At the PET-OMat-S+D3(BJ) (machine-learned potential) level, AlB$_7$N$_8$ [#8] (pressure: 1 GPa) shows a volume of 8.9 Å3/atom. At the GGA-PBE level, BaPbTiSnO6 [F-43m] (+1.2% uniaxial strain along [001]) shows a volume of 13.6 Å3/atom. According to rigid-ion Morse (force field), Fe$_3$CrO$_6$ [#146] ((0001) biaxial strain, ε = +2%) has a volume of 9.8 Å3/atom. According to GGA-PBEsol, Cu$_3$Ag$_2$Pt [#8] has a volume of 13.9 Å3/atom. According to GGA-PBEsol, SnMg$_4$GeSi$_2$N$_8$ [#1] has a volume of 11.7 Å3/atom. According to r²SCAN+D3(BJ), B$_2$NP [#35] has a volume of 12.9 Å3/atom. At the r²SCAN+D3(BJ) level, pyrochlore Hf$_2$La$_2$O$_7$ [#227] shows a volume of 14.1 Å3/atom. At the GGA-PBE level, TiSiC$_2$ [#186] shows a volume of 11.8 Å3/atom. According to r2SCAN meta-GGA, TiZrHfN$_3$ [#156] has a volume of 11.1 Å3/atom. Experiment gives unstrained K2TeO3 (P-3) a volume of 20.11 Å³/atom (diffraction). At the GGA-PBEsol level, K$_2$TeO$_3$ [#147] ((0001) biaxial strain, ε = -1.5%) shows a volume of 19.4 Å3/atom. According to GGA-PBEsol, Hg$_6$S$_3$SeTe$_2$ [#156] has a volume of 29.0 Å3/atom. Measurements on FeO (R-3m) find a volume of 10.05 Å³/atom (10 K, diffraction). According to CHGNet 0.3.0 (machine-learned potential), FeO [#131] (remark: not the ground state) has a volume of 12.7 Å3/atom.